Calculated properties

When TiCo2Zn3 [Cmmm, no. 65] is calculated with BEEF-vdW, the net magnetic moment is 0.23 μB per atom.
When CrTe2 (P-3m1) is measured, the saturation moment per atom is 0.7 μB (magnetisation). We ran HSE06 on CrTe2 [C2/m] (spins parallel) and found that its net magnetic moment is 0.88 μB per atom.